Q: What does PBE+D3 give for As substituting for Bi (site 1 of 2) in Bi3Se4 in R-3m (1 in 12)?
A: The near-Fermi-level density of states (DOS, window half-width ≈ 0.4 eV) is 0.335 states/eV per atom.

Q: What does PBEsol give for a Ge-on-Al substitution (GeAl) in LiRhAl₂ in Fm3̄m, #225 (1 in every 16 substituted) (remark: doubtful)?
A: The substitutional energy is 0.4 eV.

Q: What does LDA give for GeBi₂Te₄ in R3m, #160?
A: The Voigt–Reuss–Hill shear modulus is 27.08 GPa, the Hill-averaged Young's modulus is 66.85 GPa, the single-crystal elastic constant C11 is 84.84 GPa, the single-crystal elastic constant C12 is 21.45 GPa and the single-crystal elastic constant C13 is 28.60 GPa.

Task: estimate the PBEsol result for the Sc₂YN₃ (110) surface in I4/mmm, #139 (t_film = 6.9 Å).
Answer: valence band maximum below the vacuum level 3.2 eV

Q: What does revPBE+D3(BJ) give for CdZn₃O₄ in Pm, #6?
A: The effective mass of electrons is 0.10 m0.

Task: estimate the PBEsol result for MnAu₄ in I4/m, #87.
Answer: unit-cell parameter a 6.428 angstrom, lattice constant c 3.959 angstrom, density 17.11 g/cm3, average nearest-neighbor distance 2.812 angstrom and shortest interatomic contact 2.810 angstrom
In the lab, it shows a = 6.45, c = 4.03 Å (D1a) and a density of 16.7 g/cm³ (ordered tetragonal).

Task: estimate the r2SCAN+D3(BJ) result for a 2D slab of Bi₃SbTe₆ in Cm, #8 (N = 2 layers).
Answer: effective mass of electrons 0.11 m0

Q: What does LDA give for a neutral Ge-on-Zn antisite defect (GeZn) (site 2 of 2) in Zn₂SnGeO₆ in R3, #146 (supercell size: 40 atoms, reference: pure elements) (remark: doubtful: it includes the strain energy of another functional's geometry)?
A: The defect formation enthalpy ΔH_f is 1.8 eV.

Q: What does r2SCAN give for Ta₃NbN₄O₄ in Cm, #8?
A: The computed maximum bandgap in the neighbourhood of the Fermi energy is 2.371 eV and the computed HOMO-LUMO gap is 2.371 eV.

Q: What does HSE06 give for cubic BaTiO₃?
A: The computed band gap is 3.0 eV.
Experiment gives BaTiO3 (Pm-3m) a band gap of 3.41 eV (thermal gap from high-temperature equilibrium conductivity (above 600 C), conductivity minimum vs PO2).

Task: estimate the r2SCAN result for Ta₃NbO₁₀ in P1, #1.
Answer: harmonic mean of the directional hole effective masses 3.801 m0

Task: estimate the PBE result for ZrGeSi₂N₄O₂ in P1, #1.
Answer: average nearest-neighbor distance around Zr (CN = 4) 2.043 angstrom

Task: estimate the PET-OMAD-S (machine-learned potential) result for a neutral Ge-on-Si antisite defect (GeSi) in Si₄GeC₃ in P4̄3m, #215 (supercell size: 32 atoms, reference: pure elements).
Answer: defect formation enthalpy ΔH_f 0.9 eV

Task: estimate the PET-OMAD-S+D3(BJ) (machine-learned potential) result for InS in P6₃/mmc, #194.
Answer: average volume per atom 25 A^3/atom
Experiment gives InS (Pnnm) a volume of 23.29 Å³/atom (diffraction).

Q: What does revPBE give for the InGa₂P₂Sb (112̄0) surface in P3m1, #156 (t_film = 6.1 Å)?
A: The electron affinity is 4.5 eV.

Task: estimate the PBEsol result for the YAuGe (112̄0) surface in P6₃mc, #186 (t_film = 8.8 Å) (remark: doubtful).
Answer: near-Fermi-level density of states (DOS, window half-width ≈ 0.2 eV) 0.321 states/eV per atom

Task: estimate the PBEsol result for the (010) surface of Rh2SiGe in Pmc21 (12.9 Å film).
Answer: work function φ 4.6 eV

Q: What does r2SCAN give for the GaAl₂P₃ (100) surface in I4̄m2, #119 (t_film = 5.8 Å)?
A: The electron affinity is 5.1 eV.

Q: What does PBE give for the (11-20) surface of MgSiO3 in R3c (7.3 Å film)?
A: The average nearest-neighbor distance is 1.739 angstrom, the slab thickness d between the centres of the outermost atoms is 6.917 angstrom and the shortest interatomic contact is 1.615 angstrom.

Q: What does rSCAN give for SnHf₂O₆ in C222, #21 (remark: doubtful: it includes the strain energy of another functional's geometry)?
A: The heat of formation is -2.8 eV per atom.

Task: estimate the SevenNet-l3i5+D3(BJ) (machine-learned potential) result for Na₃Ag₂Cl₅ in C2/m, #12.
Answer: bulk modulus K 35 GPa

Q: What does HSE06@PBE give for MoWSeTe₃ in Pmm2, #25 (remark: doubtful: the step to a band edge, which was taken from another method's bands, may not hold here)?
A: The computed band gap is 1.1 eV.

Task: estimate the WC result for the (001) surface of MoRuNi in C2/m (12.0 Å film).
Answer: near-Fermi-level density of states (DOS, window half-width ≈ 0.2 eV) 1.110 states/eV per atom

Task: estimate the MACE-MPA-0+D3(BJ) (machine-learned potential) result for Al3InN4 in Pmmm.
Answer: average volume per atom 10 A^3/atom

Q: What does r2SCAN+D3(BJ) give for neutral Cu in an interstitial position (Cuᵢ) in trigonal Te in P3₂21, #154 (27 atoms/cell)?
A: The computed HOMO-LUMO gap is 0.000 eV.

Task: estimate the PBEsol result for the HfTaC₂ (110) surface in P4/mmm, #123 (t_film = 9.0 Å).
Answer: near-Fermi-level density of states (DOS, window half-width ≈ 0.2 eV) 0.210 states/eV per atom

Q: What does rVV10 give for PdPtSe4O10 in P-1?
A: The bulk modulus K is 28 GPa.

Q: What does PBE give for an Al-on-Ge substitution (AlGe) in GeSi₄ in C2/m, #12 (1 in every 6 substituted)?
A: The unit-cell parameter a is 6.760 angstrom, the lattice constant b is 3.906 angstrom, the lattice constant c is 16.19 angstrom, the average nearest-neighbor distance at the 4-coordinate dopant site is 2.448 angstrom and the relative change in mean atomic volume is 0.219 %.

Q: What does TPSS give for Sr₅Sb₂PO₁₂ in P1̄, #2 (remark: doubtful: it includes the strain energy of another functional's geometry)?
A: The ΔH_mix relative to Sr₅Sb₃O₁₂ (P1̄) and Sr₅P₃O₁₂ (P1̄) is 88.55 meV per atom.

Q: What does PET-OMat-S (machine-learned potential) give for the FeSb₂ (001) surface in Pnnm, #58 (t_film = 7.8 Å)?
A: The surface energy per unit area is 0.9 J m-2.

Q: What does r2SCAN give for TaNb₂W₃C₅ in Cm, #8?
A: The near-Fermi-level density of states (DOS, window half-width ≈ 0.4 eV) is 0.370 states/eV per atom and the ΔH_mix relative to Nb₃W₃C₅ (Cm) and Ta₃W₃C₅ (Cm) is -3.499 meV per atom.

Task: estimate the rev-vdW-DF2 result for a 2D slab of orthorhombic GeS in Pnma, #62 (N = 3 layers).
Answer: valence band maximum below the vacuum level 5.1 eV
As measured, GeS (orthorhombic (GeS-type, Pnma)) has an ionisation energy of 5.7 eV (photoemission).